Crystal; Space group; Case; Method; Remark; Result; lab value
CoO₇OsY₂; Imma; -; PBE+U; -; V/N 12 Å^3/atom; -
YScAlN3; P3m1; +2.4% uniaxial strain along [1-100]; DFT (LDA); without LO-TO splitting; highest phonon wavenumber at q = 0 (without LO–TO splitting) 666 cm^-1; -
C₂HfSi; P6₃mc; (0001) plane strained biaxially by +1.6%; DFT-PBE; -; average electron effective mass 0.34 m0; -
AsIn₄P₂Sb; P4̄m2; -; DFT-r2SCAN; without LO-TO splitting; highest phonon wavenumber at q = 0 (without LO–TO splitting) 309 cm^-1; -
Cd3S3O10; P21; -; r²SCAN+D4; doubtful: it includes the strain energy of another functional's geometry; formation enthalpy -1.5 eV atom⁻¹; -
GeMg₂O₆Ti; R3; -; rigid-ion Morse (force field); without LO-TO splitting; highest phonon wavenumber at q = 0 (without LO–TO splitting) 831 cm^-1; -
CdSSeZn; P3m1; -; HSE06@PBE; -; calculated band gap Eg 1.7 eV; Cd0.5Zn0.5S0.5Se0.5 (wurtzite, P63mc): band gap = 2.43 eV (film, 300 K, optical transmission)
Sr2CaMoO6; Fm-3m; at 2 GPa; DFT-PBEsol; -; V/N 14 Å^3/atom; Sr2CaMoO6 (P21/c) at ambient pressure: volume = 13.79 Å³/atom (diffraction)
InGaN2; Cm; -1% uniaxial strain along [001]; DFT-PBEsol; -; V/N 13 Å^3/atom; -
rock-salt hafnium nitride; -; -1% [001] uniaxial strain; RPBE; -; "electronic density of states near the Fermi level (within about 0.2 eV) 0.312 states/eV per atom; average Fermi velocity 10.68 10⁵ m/s; strain energy 1.734 meV per atom; uniaxial normal stress (compression negative) -4.788 GPa"; -
ordered InSe₀.₅S₀.₅; P3̄m1; (0001) plane strained biaxially by -3%; PBE+D3(BJ); -; "lattice parameter along the a axis 3.838 Å; unit-cell parameter c 16.77 Å; calculated density 5.289 g/cm3; nearest-neighbor distance averaged over all atoms 2.572 Å; shortest Se–X distance (X in the first shell) 2.620 Å; d_max from Se to its first coordination shell 2.620 Å"; -
F₁₀Ge₃Hf; Pmmm; -; DFT-PBE; -; formation enthalpy -2.4 eV atom⁻¹; -